{"compound": "Pd3Se2(0001)", "space_group": "R32", "system": "10.4 Å film", "method": "HSE06 hybrid DFT", "calculated energy band gap [eV]": 0.00}
{"compound": "scheelite-type ReKO4", "system": "neutral native oxygen interstitial, 24-atom cell", "method": "r2SCAN meta-GGA", "greatest distance moved by any host atom [Å]": 0.675}
{"compound": "SbGaSe2Te", "system": "sheet", "method": "HSE06 hybrid DFT", "remark": "doubtful", "CBM depth below vacuum [eV]": 4.70}
{"compound": "CrMgO4", "space_group": "C2/m", "method": "HSE06 hybrid DFT", "calculated largest energy gap near the Fermi level [eV]": 3.935, "calculated E_LUMO − E_HOMO [eV]": 3.935}
{"compound": "ordered ZnSe0.4Te0.6(100)", "space_group": "Imm2", "system": "8.3 Å film", "method": "HSE06 hybrid DFT", "average nearest-neighbor distance [Å]": 2.499, "separation of the film's two opposite outermost atomic planes [Å]": 6.969, "shortest nearest-neighbor distance [Å]": 2.406}
{"compound": "Pd6Ca2As3", "space_group": "P31m", "system": "neutral arsenic-on-palladium antisite (10-fold site), 33-atom cell, from the pure elements", "method": "DFT (PBEsol)", "defect formation enthalpy ΔHf [eV]": 0.41}
{"compound": "SnPt3Sr2", "space_group": "R-3m", "system": "neutral interstitial hydrogen atom, 24-atom cell, from the pure elements", "method": "DFT (PBEsol)", "defect formation enthalpy ΔHf [eV]": -0.11}
{"compound": "ReZrS4", "space_group": "C2/m", "system": "sheet, 1 layer", "method": "HSE06 hybrid DFT", "remark": "doubtful: it includes the strain energy of another functional's geometry", "ΔEf [eV/atom]": -0.99}
{"compound": "MnInF3(100)", "space_group": "C2/m", "system": "10.8 Å film", "method": "r2SCAN meta-GGA", "remark": "not the ground state", "VBM depth below vacuum [eV]": 4.72}
{"compound": "Pd14MnW", "space_group": "P4/mmm", "system": "neutral tungsten-on-palladium antisite (site 3 of 5), 32-atom cell, from the pure elements", "method": "HSE06 hybrid DFT", "remark": "doubtful: it includes the strain energy of another functional's geometry", "defect formation enthalpy ΔHf [eV]": -0.24}
{"compound": "ordered Ta0.5Nb1.5Ru", "space_group": "Amm2", "method": "DFT (PBEsol)", "volume per atom [Å3/atom]": 16.2}
{"compound": "TiSnPtS6", "space_group": "R3", "system": "sheet, 3 layers", "method": "r2SCAN+D3(BJ)", "remark": "doubtful: the cells may differ in a second way, such as a distortion that only some of them made, so their differences needn't come from the stated change", "calculated minimum direct energy gap [eV]": 1.105}
{"compound": "orthorhombic YLaO3(100)", "space_group": "Pnma", "system": "6.0 Å film", "method": "HISS", "VBM depth below vacuum [eV]": 6.54}
{"compound": "KScSeTe", "space_group": "R3m", "method": "DFT (PBEsol)", "electron effective mass [m_0]": 0.61}
{"compound": "AlInTe3(010)", "space_group": "P21/c", "system": "8.1 Å film", "method": "HSE06 hybrid DFT", "calculated energy band gap [eV]": 1.95}
{"compound": "Ga2STe2(100)", "space_group": "Imm2", "system": "10.3 Å film", "method": "r2SCAN meta-GGA", "VBM depth below vacuum [eV]": 5.59}
{"compound": "CdNaAs(001)", "space_group": "Pnma", "system": "8.0 Å film", "method": "HSE06 hybrid DFT", "calculated energy band gap [eV]": 0.66}
{"compound": "Bi2UO6(10-11)", "space_group": "P-3m1", "system": "9.5 Å film", "method": "r2SCAN meta-GGA", "VBM depth below vacuum [eV]": 6.13}
{"compound": "ordered FrCl0.25Br0.75", "space_group": "Pm-3m", "system": "neutral francium monovacancy (next to 6 Br), 32-atom cell, from the pure elements", "method": "DFT (PBEsol)", "defect formation enthalpy ΔHf [eV]": 4.64}
{"compound": "AgBi2Se3Cl", "space_group": "P21/m", "system": "(010) surface, 8.2 Å film", "method": "DFT-LDA", "VBM depth below vacuum [eV]": 5.34}
{"compound": "Ti2RuFe2IrGa2", "space_group": "P-4m2", "method": "PBEsol+DMFT", "calculated energy band gap [eV]": 0.00}
{"compound": "Ti2Zr3Hf3N8", "space_group": "Cm", "system": "neutral titanium monovacancy (site 2 of 2), 48-atom cell, from the pure elements", "method": "PET-OMat-S (machine-learned potential)", "defect formation enthalpy ΔHf [eV]": 2.40}
{"compound": "SnAuSr", "space_group": "P-6m2", "experiment": "SnAuSr (Pnma): volume 25.91 Å³/atom (diffraction)", "method": "DFT (PBEsol)", "volume per atom [Å3/atom]": 26.0}
{"compound": "InAu3Sc2", "space_group": "P-3m1", "system": "neutral gold-on-indium antisite, 36-atom cell, from the pure elements", "method": "HSE06 hybrid DFT", "remark": "doubtful: it includes the strain energy of another functional's geometry", "defect formation enthalpy ΔHf [eV]": 0.28}